{"compound": "TiNbSi4(110)", "space_group": "F222", "system": "8.3 Å slab", "method": "DFT-PBE", "work function [eV]": 4.2}
{"compound": "ordered Hf0.5Ti0.5Si2(010)", "space_group": "Amm2", "system": "7.2 Å slab", "method": "DFT-PBE", "work function [eV]": 4.5}
{"compound": "LaFeSi(100)", "space_group": "P4/nmm", "system": "8.1 Å slab", "experiment": "LaFeSi (P4/nmm): work function 3.2 eV (powder)", "method": "DFT-r2SCAN", "remark": "doubtful", "work function [eV]": 3.2}
{"compound": "hcp Ag(0001)", "system": "11.8 Å slab", "experiment": "Ag (Fm-3m): work function 4.7 eV (photoelectric)", "method": "DFT-PBEsol", "work function [eV]": 4.7}
{"compound": "Ta3Ge4Si2(001)", "space_group": "C2", "system": "6.7 Å slab", "method": "optB86b-vdW", "work function [eV]": 4.5}
{"compound": "Ni3Al4(001)", "space_group": "C2/m", "system": "6.2 Å slab", "method": "DFT-r2SCAN", "work function [eV]": 4.7}
{"compound": "SrPtAs", "space_group": "P63/mmc", "system": "(11-20) surface, 8.6 Å film", "method": "DFT-PBE", "work function [eV]": 3.6}
{"compound": "ordered In0.5Al0.5N(11-20)", "space_group": "R-3m", "system": "7.7 Å slab", "method": "r2SCAN+D4", "work function [eV]": 4.4}
{"compound": "Ra", "system": "slab model of the (110) surface, approximately 11 Å thick, with Ba on the outermost Ra sites", "method": "DFT-r2SCAN", "work function [eV]": 2.4}
{"compound": "CaCo2As2(101)", "space_group": "I4/mmm", "system": "3.7 Å slab", "method": "DFT (LDA)", "work function [eV]": 4.7}
{"compound": "anti-NiAs-type NbN(11-20)", "system": "4.5 Å slab", "experiment": "NbN (phase not stated): work function 3.92 eV", "method": "r2SCAN+D3(BJ)", "work function [eV]": 4.0}
{"compound": "MoPt2-type VNi2(001)", "system": "11.1 Å slab", "method": "DFT-PBEsol", "work function [eV]": 4.5}
{"compound": "Ti2CN(110)", "space_group": "P4/mmm", "system": "4.2 Å slab", "method": "DFT-PBE", "work function [eV]": 3.1}
{"compound": "CaCO", "system": "(100) film, about 9 Å thick", "method": "DFT (LDA)", "work function [eV]": 2.4}
{"compound": "tetragonal Fe2B(101)", "space_group": "I4/mcm", "system": "8.0 Å slab", "experiment": "Fe2B (I4/mcm): work function 3.3 eV", "method": "r2SCAN+rVV10", "work function [eV]": 4.3}
{"compound": "MoReS4", "space_group": "Cm", "system": "2D sheet, 1 layer thick", "method": "vdW-DF-cx", "work function [eV]": 4.7}
{"compound": "delta-TiH2", "space_group": "Fm-3m", "system": "(110) surface, 10.8 Å film", "method": "DFT-r2SCAN", "work function [eV]": 3.1}
{"compound": "LiAg3", "space_group": "P63/mmc", "system": "(10-10) surface, 9.8 Å film", "method": "DFT-PBEsol", "work function [eV]": 4.3}
{"compound": "SnZrTeSSe2", "system": "2D sheet", "method": "DFT-r2SCAN", "remark": "doubtful", "work function [eV]": 5.6}
{"compound": "Hf2Ta3C5(110)", "space_group": "I4/mmm", "system": "9.1 Å slab", "method": "r2SCAN+rVV10", "work function [eV]": 3.6}
{"compound": "Pt2SSeTe2", "space_group": "P3m1", "system": "(11-20) surface, 5.8 Å film", "method": "DFT-PBEsol", "work function [eV]": 5.1}
{"compound": "FeB-type TiSi", "space_group": "Pnma", "system": "(100) surface, 6.5 Å film", "method": "DFT-PBE", "work function [eV]": 2.9}
{"compound": "TaWS4", "space_group": "Pmma", "system": "2D sheet, 2L", "method": "optB88-vdW", "work function [eV]": 6.1}
{"compound": "ordered CuSe0.5Te0.5", "space_group": "Pmm2", "system": "2D sheet, 2L", "method": "revPBE+D3(BJ)", "remark": "doubtful", "work function [eV]": 5.1}